Task: estimate the HISS result for a sheet of HfS2.
Answer: calculated largest Eg near the Fermi energy 2.601 eV and calculated highest occupied to lowest unoccupied eigenvalue gap 2.601 eV

Task: estimate the MACE-MPA-0 (machine-learned potential) result for holmium chromate(V) in I4_1/amd.
Answer: average volume per atom 13.5 A^3/atom
In the lab, it shows a volume of 13.21 Å³/atom (diffraction).